Formula; Symmetry; System; Theory; Remark; Result; measured
FeSbS; P21/c; (010) surface, 5.8 Å film; DFT (PBEsol); doubtful; VBM depth below vacuum 4.86 eV; -
BiSbSTe₂; R3m, No. 160; sheet, 1L; PBE+D3(BJ); -; "mean nearest-neighbour distance 2.962 Å; thickness t measured between outermost atomic centres 6.969 Å; unit cell dimension a 4.173 Å"; -
tantalum niobium nitride (TaNbN); P3m1, No. 156; C-for-N substitution, 1/9 substitution; DFT (PBEsol); -; "unit cell dimension a 3.098 Å; cell parameter along the c axis 4.822 Å; mean distance between the dopant and its 6 nearest neighbours 2.164 Å; ΔV_atom/V_atom 0.263 %"; -
TaNb2CN2; Immm; neutral Nb vacancy, 30-atom cell, from the pure elements; r2SCAN meta-GGA; doubtful: the cells may differ in a second way, such as a distortion that only some of them made, so their differences needn't come from the stated change; E_f 0.66 eV; -
cobalt selenide (Co₃Se₄); -; (001) film, thickness t ≈ 11 Å; r2SCAN meta-GGA; doubtful; maximum spin magnetic moment on a single atom 1.334 μ_B; -
delafossite LaCuO₂ (112̄0); -; 3.9 Å thick film; r2SCAN meta-GGA; -; "mean nearest-neighbour distance 1.896 Å; z_max − z_min of the slab's atomic positions 1.749 Å; smallest interatomic separation 1.781 Å"; -
LuNi4P2; P42/mnm; (001) surface, 7.1 Å film; DFT (PBE); -; calculated electronic band gap 0.00 eV; bulk LuNi4P2 (P42/mnm): band gap 0 eV (a metal, no gap)
indium aluminum gallium antimonide (In₂AlGaSb₄); I4̄, No. 82; -; PET-OMAD-S (machine-learned potential); -; K0 45 GPa; -
SnSiC₂; P4̄m2, No. 115; -; SCAN; -; calculated electronic band gap 1.39 eV; -
Cd₂SeTe; R3m, No. 160; neutral Cd monovacancy (next to 3 Se and 1 Te), 28-atom host supercell, chemical potentials taken from the elemental phases; r2SCAN meta-GGA; -; E_f 3.23 eV; -
BiSbSeTe₂; R3m, No. 160; sheet, 2-layer stack; PBE+D3(BJ); -; "mean nearest-neighbour distance 2.980 Å; thickness t measured between outermost atomic centres 17.20 Å; mean layer spacing 9.852 Å"; -
Ga-I (001); -; 6.7 Å thick film; DFT (PBEsol); -; surface energy σ 0.57 J/m^2; Ga (Cmce): mean surface energy 0.77 J/m² (293 K)
Cd5HgS2Se4; P3m1; neutral S vacancy (next to 4 Cd), 36-atom cell, from the pure elements; DFT (PBE); -; E_f 2.50 eV; -
K; -; (0001) film, approximately 8 Å thick, with Na on the outermost K sites; r2SCAN+D3(BJ); -; DOS near EF (about ±0.2 eV) 0.751 states/eV per atom; -
cubic BN (110); -; 7.7 Å thick film; r2SCAN meta-GGA; -; surface energy σ 2.95 J/m^2; -
AuBe; P213; (001) surface, 4.7 Å film; DFT-LDA; -; vacuum work function 5.11 eV; -
Sc3Al2N5; C2/m; -; DFT (PBE); doubtful: it includes the strain energy of another functional's geometry; formation enthalpy -1.61 eV/atom; -
magnesium zinc oxide (MgZn₃O₄); Cm, No. 8; (010) face, 6.5 Å thick film; r2SCAN meta-GGA; -; calculated minimum vertical band gap 2.279 eV; MgZn3O4 (alloy, P63mc): band gap 3.83 eV (film, optical absorption)
2H Cu₃Al martensite (100); -; 4.2 Å thick film; EAM (force field); -; surface energy σ 1.21 J/m^2; -
Sn3SbAs2; Immm; -; DFT (PBE); -; mean separation ⟨d⟩ between antimony and its 6 closest neighbors 3.046 Å; -
In₃PSb₂ (010); Imm2, No. 44; 13.4 Å thick film; DFT (PBEsol); -; electron affinity 4.24 eV; -
titanium nickel oxide (Ti₃Ni₃O₈); R3̄m, No. 166; -; DFT (PBEsol); doubtful; "DOS near EF (about ±0.4 eV) 0.463 states/eV per atom; spin polarization near EF -84.32 %; maximum spin magnetic moment on a single atom 1.332 μ_B"; -
TaNbO5; Pmm2; Hf substituting for Ta (5-fold site), 1 in 4; SCAN; doubtful: the moment doesn't fit the electron count, so bands are partly filled on this k-mesh; "calculated widest DOS gap near the Fermi level EF 2.004 eV; calculated HOMO-LUMO gap 0.000 eV"; -
Rb5Sr2Bi3; I4/mmm; (100) surface, 8.8 Å film; DFT (PBEsol); -; vacuum work function 2.32 eV; -